{"compound": "monoclinic LuLaTa2O8", "space_group": "P2, monoclinic", "method": "MACE-MPA-0 (machine-learned potential)", "volume [Å^3/atom]": 13.3}
{"compound": "orthorhombic HfZr3Ti2N6", "space_group": "Amm2, orthorhombic", "system": "(001) biaxial strain, ε = -1.5%", "method": "MACE-MPA-0 (machine-learned potential)", "E_strain [meV per atom]": 9.256, "average in-plane normal stress (+ tensile, − compressive) [GPa]": -8.999}
{"compound": "tetragonal K2PdCl4", "space_group": "P4/mmm, tetragonal", "method": "PBEsol", "remark": "doubtful", "reciprocal of the direction-averaged inverse hole effective mass [m_e]": 2.649}
{"compound": "ZrVMn", "space_group": "Imma", "method": "MACE-MPA-0 (machine-learned potential)", "G_VRH [GPa]": 47.46, "Hill Young's modulus EH [GPa]": 130.4}
{"compound": "cubic Na3ScF6", "space_group": "Fm-3m, cubic", "method": "HSE06", "calculated energy gap [eV]": 7.83}
{"compound": "ordered MoS1.5Se0.5", "system": "two-dimensional structure, uniaxial ε = +0.75% along the shortest lattice translation", "method": "r2SCAN", "cell parameter a [angstrom]": 3.241, "lattice parameter b [angstrom]": 5.556, "mean nearest-neighbour distance [angstrom]": 2.423, "z_max − z_min of the atomic positions [angstrom]": 3.254, "minimum distance from Mo to its nearest neighbors [angstrom]": 2.395, "longest Mo–neighbour distance in the first coordination sphere [angstrom]": 2.531}
{"compound": "rocksalt HfC", "space_group": "Fm-3m, cubic", "system": "(110) biaxial strain, ε = +1.5%", "method": "PBE", "volume [Å^3/atom]": 12.9}
{"compound": "shandite-type Ni3In2S2", "method": "r2SCAN", "formation energy [eV per atom]": -0.50}
{"compound": "NbSb2", "space_group": "C2/m", "system": "-1.6% biaxial strain in the (010) plane", "method": "MACE-MPA-0 (machine-learned potential)", "E_strain [meV per atom]": 7.226, "average in-plane normal stress (+ tensile, − compressive) [GPa]": -3.269}
{"compound": "monoclinic Sr2Co3O5", "space_group": "C2/m, monoclinic", "method": "PBE+U", "formation energy [eV per atom]": -1.94}
{"compound": "monoclinic ordered Sc0.5Al0.5N", "space_group": "Cm, monoclinic", "method": "PBE", "calculated direct gap Eg,dir [eV]": 2.448}
{"compound": "tetragonal Sr2TiPbO6", "space_group": "P4/mmm, tetragonal", "method": "PBE", "G_VRH [GPa]": 75.57, "Hill Young's modulus EH [GPa]": 190.7, "stiffness matrix element C11 [GPa]": 253.9, "stiffness matrix element C12 [GPa]": 76.27, "stiffness matrix element C13 [GPa]": 72.36}
{"compound": "orthorhombic ordered TaAs0.5P0.5", "space_group": "Imm2, orthorhombic", "method": "PET-MAD-S 1.6 (machine-learned potential)", "volume [Å^3/atom]": 16.5}
{"compound": "SnGe2SiO8", "space_group": "C2/m", "system": "+0.5% uniaxial strain along [001]", "method": "rigid-ion Morse (force field)", "E_strain [meV per atom]": 0.233, "uniaxial stress (tension positive) [GPa]": 1.513}
{"compound": "tetragonal Li2PbGeTe4", "space_group": "I-4, tetragonal", "method": "SevenNet-0+D3(BJ) (machine-learned potential)", "remark": "without LO-TO splitting", "highest phonon wavenumber at q = 0 (without LO–TO splitting) [cm-1]": 339}
{"compound": "tetragonal TiRuIrAl", "space_group": "P4mm, tetragonal", "system": "ε_[001] = +3%, uniaxial", "method": "PBE", "lowest ω_opt(Γ) (< 0 if imaginary) [cm-1]": 131.4}
{"compound": "Mg2CaHgS4", "space_group": "R3m", "method": "SevenNet-l3i5 (machine-learned potential)", "stiffness matrix element C11 [GPa]": 104.7, "stiffness matrix element C12 [GPa]": 52.70, "stiffness matrix element C13 [GPa]": 46.40, "stiffness matrix element C33 [GPa]": 117.6, "stiffness matrix element C44 [GPa]": -48.87}
{"compound": "AgZn", "space_group": "P4/mmm", "system": "started as P4/mmm", "experiment": "AgZn (Pm-3m): Debye temperature = 217.1 K (polycrystal, calorimetric, adiabatic calorimetry)", "method": "PBEsol", "elastic Debye temperature θD [K]": 215.6}
{"compound": "monoclinic Mg5CuO6", "space_group": "Cm, monoclinic", "method": "PBEsol", "calculated energy gap [eV]": 0.00}
{"compound": "monoclinic Al6N5As", "space_group": "Pm, monoclinic", "method": "PET-OMAD-S (machine-learned potential)", "G_VRH [GPa]": 91.42, "Hill Young's modulus EH [GPa]": 229.6}
{"compound": "orthorhombic Li2MnCl4", "space_group": "Fmmm, orthorhombic", "system": "(001) biaxial strain, ε = +3%", "method": "LDA", "net magnetic moment μ [μB per atom]": 0.00}
{"compound": "Sr2TiSnO6", "space_group": "Fm-3m", "system": "-0.5% biaxial strain in the (110) plane", "method": "PET-MAD-S 1.6+D3(BJ) (machine-learned potential)", "volume [Å^3/atom]": 12.5}
{"compound": "zincblende CdS", "experiment": "band gap = 2.41 eV (cubic)", "method": "AM05", "calculated energy gap [eV]": 1.11}
{"compound": "AuSbS2", "space_group": "P3m1", "system": "at 2 GPa", "method": "PBEsol", "volume strain εV [%]": -3.634}
{"compound": "orthorhombic GaAl2N3", "space_group": "Immm, orthorhombic", "system": "ε_[100] = +1.6%, uniaxial", "method": "PBEsol", "longest N–neighbour distance in the first coordination sphere [angstrom]": 2.109, "mean transverse normal strain [%]": -0.271}
{"compound": "trigonal ordered Hg0.5Zn0.5Te", "space_group": "P3m1, trigonal", "system": "ε_[0001] = +0.5%, uniaxial", "method": "PBEsol", "E_strain [meV per atom]": 0.127, "uniaxial stress (tension positive) [GPa]": 0.343}
{"compound": "orthorhombic FeSnF4", "space_group": "Cmmm, orthorhombic", "method": "revPBE", "net magnetic moment μ [μB per atom]": 0.67}
{"compound": "CoNiGeSi", "space_group": "P21", "system": "-1.5% biaxial strain in the (010) plane", "method": "SevenNet-0 (machine-learned potential)", "volume [Å^3/atom]": 11.7}
{"compound": "rhombohedral Sb", "space_group": "R-3m, rhombohedral", "system": "initial symmetry P21/m", "experiment": "Sb (grey, R-3m): density = 6.69 g/cm³", "method": "PBE+D3(BJ)", "D_calc [g/cm³]": 7.054, "mean nearest-neighbour distance [angstrom]": 3.060, "cell parameter a [angstrom]": 4.315, "unit-cell edge length c [angstrom]": 5.332, "minimum Sb–neighbor distance d_min [angstrom]": 3.060}
{"compound": "monoclinic SnGeSb2Te5", "space_group": "Cm, monoclinic", "system": "ε_[001] = -1%, uniaxial", "experiment": "unstrained SnGeSb2Te5 (trigonal, P-3m1): density = 6.46 g/cm³ (X-ray density)", "method": "r2SCAN", "cell parameter a [angstrom]": 13.78, "lattice parameter b [angstrom]": 6.178, "unit-cell edge length c [angstrom]": 9.706, "D_calc [g/cm³]": 6.039, "mean nearest-neighbour distance [angstrom]": 2.875, "minimum distance from Te to its nearest neighbors [angstrom]": 2.723}
{"compound": "orthorhombic ordered Hg0.5Cd0.5Se0.25Te0.75", "space_group": "Pmmm, orthorhombic", "method": "r2SCAN", "volume [Å^3/atom]": 27.0}
{"compound": "ZnI2O6", "space_group": "P21", "system": "-0.75% biaxial strain in the (001) plane", "experiment": "unstrained ZnI2O6 (P21): optical gap = 3.9 eV (at room temperature, by optical absorption)", "method": "PBE0@PBE", "calculated energy gap [eV]": 5.48}